First-principles data

We ran DFT-r2SCAN on FeTa₂B₂ (space group P4/mbm, #127) and found that its V/N is 11 Å³ per atom. When lithium superoxide (space group Immm, #71) is calculated with DFT-r2SCAN, the V/N is 9 Å³ per atom. Measurements on LiO2 (Fm-3m) find a volume of 8.59 Å³/atom (diffraction). We ran DFT-r2SCAN on MgLa₂Si₂ (space group P4/mbm, #127) and found that its V/N is 26 Å³ per atom. When TiBeLi₂O₄ (space group I4̄, #82) is calculated with DFT-r2SCAN, the V/N is 10 Å³ per atom. When ZnMn₆GeN₂ (space group P4/mmm, #123) is calculated with DFT-r2SCAN, the V/N is 13 Å³ per atom. When BiGa₄In (space group F4̄3m, #216) is calculated with DFT-r2SCAN, the V/N is 22 Å³ per atom. When Al₃In₄MgSr₂ (space group P4̄m2, #115) is calculated with DFT-r2SCAN, the V/N is 26 Å³ per atom. When Au₂Pd₄La (space group I4/mmm, #139) is calculated with DFT-r2SCAN, the V/N is 18 Å³ per atom.